{"compound": "SiO2", "space_group": "P6322", "system": "N substituting for O (site 2 of 2), 1 in 24", "method": "DFT-r2SCAN", "net spin moment of the cell [μB]": 1, "largest spin moment on one atom [μB]": 0.520}
{"compound": "ZrTiO4", "space_group": "Pmma", "system": "V substituting for Ti, 1 in 8", "method": "DFT-PBEsol", "lattice constant a [Å]": 3.894, "lattice constant b [Å]": 3.865, "lattice constant c [Å]": 10.12, "mean distance from the doped site to its 6 nearest neighbours [Å]": 1.935, "change in volume per atom [%]": -0.344}
{"compound": "TiPBr", "space_group": "No. 156", "system": "two-dimensional (2D) nanosheet, number of layers: 5", "method": "r²SCAN+D3(BJ)-ATM", "cleavage energy [J/m²]": 0.37}
{"compound": "Pb₂SeTe (110) surface", "space_group": "No. 26", "system": "slab thickness = 6.3 Å", "method": "DFT-PBE", "ionization energy [eV]": 4.49}
{"compound": "β-Ga2O3", "space_group": "C2/m", "system": "(100) surface, 12.1 Å film", "method": "DFT-PBEsol", "ionization energy [eV]": 7.07}
{"compound": "fluorite-type SrCl₂", "system": "Sr-site Ca, 1/16 substitution", "method": "PET-OMat-S (machine-learned potential)", "substitution energy [eV]": 0.49}
{"compound": "Ba4SO3", "space_group": "Pm-3m", "method": "r²SCAN+D3(BJ)", "remark": "doubtful: it includes the strain energy of another functional's geometry", "energy of mixing from BaO and BaS in the Fm-3m structure [meV/atom]": 202.3}
{"compound": "In₃GaSb₄ (010) surface", "space_group": "No. 8", "system": "slab thickness = 11.6 Å", "method": "DFT-PBE", "electron affinity [eV]": 4.04}
{"compound": "Ga₄SeS₃", "space_group": "No. 8", "system": "two-dimensional (2D) nanosheet, number of layers: 3", "method": "SevenNet-0+D3(BJ) (machine-learned potential)", "cleavage energy [J/m²]": 0.30}
{"compound": "Cu₂GaAlO₄ (112̄0) surface", "space_group": "No. 164", "system": "slab thickness = 7.3 Å", "method": "DFT-PBE", "ionization energy [eV]": 4.55}
{"compound": "Si₂GeN₄", "space_group": "No. 11", "method": "PET-OMAD-S (machine-learned potential)", "volume [Å³ per atom]": 11.1}
{"compound": "WMoSi₄", "space_group": "No. 65", "method": "SevenNet-l3i5 (machine-learned potential)", "remark": "without LO-TO splitting", "highest zone-center phonon [cm⁻¹]": 477}
{"compound": "In4Al4As3Sb5", "space_group": "Cm", "system": "neutral As vacancy (site 2 of 3), 48-atom cell", "method": "DFT-PBEsol", "mean outward shift of the defect site's first shell of neighbours [Å]": -0.101, "largest shift of a host atom [Å]": 0.831}
{"compound": "Y₃InN₄", "space_group": "No. 221", "method": "DFT (LDA)", "remark": "doubtful: it includes the strain energy of another functional's geometry", "formation energy [eV per atom]": -1.55}
{"compound": "α-Sn (110) surface", "system": "slab thickness 9.4 Å, H-passivated", "method": "DFT-r2SCAN", "remark": "doubtful: it includes the strain energy of another functional's geometry", "surface energy relative to the bulk and H2 molecules [J/m²]": 0.485}
{"compound": "PbSi2Ge2C5", "space_group": "R3m", "method": "DFT-PBEsol", "volume [Å³ per atom]": 12.4}
{"compound": "A-type Y₂O₃", "space_group": "No. 164", "system": "neutral interstitial Y, 30-atom supercell", "method": "DFT-HSE06", "remark": "doubtful", "net spin moment of the cell [μB]": 0.000, "largest spin moment on one atom [μB]": 0.000}
{"compound": "V₆BiSb₃", "space_group": "No. 160", "method": "rev-vdW-DF2", "calculated band gap [eV]": 0.00}
{"compound": "TaW₃Si₈", "space_group": "No. 123", "system": "W-site Nb (site 2 of 2), 1/6 substitution", "method": "DFT-r2SCAN", "lattice constant a [Å]": 4.573, "lattice constant c [Å]": 7.932, "mean distance from the doped site to its 10 nearest neighbours [Å]": 2.666, "change in volume per atom [%]": 1.071}
{"compound": "Sn3C2Ge", "space_group": "P3m1", "system": "(11-20) surface, 5.6 Å film", "method": "PET-OMAD-S (machine-learned potential)", "surface energy [J/m²]": 0.81}
{"compound": "rock-salt PbSe", "space_group": "Fm-3m", "method": "DFT-PBE", "volume [Å³ per atom]": 30.1, "measured": "volume = 28.45 Å³/atom (120 K, diffraction)"}
{"compound": "zinc blende ZnSe (110) surface", "space_group": "No. 216", "system": "slab thickness = 13.9 Å", "method": "Stillinger-Weber (force field)", "surface energy [J/m²]": 0.95, "measured": "surface energy = 0.6 J/m² ((110) face, fracture energy, fracture experiments)"}
{"compound": "CuGaAl", "space_group": "F-43m", "system": "(110) surface, 12.2 Å film", "method": "PET-OMat-S (machine-learned potential)", "surface energy [J/m²]": 1.07}
{"compound": "CaAg", "space_group": "Cmcm", "system": "(001) surface, 9.1 Å film", "method": "DFT-r2SCAN", "density of states within about 0.2 eV of the Fermi level [states/eV per atom]": 0.553}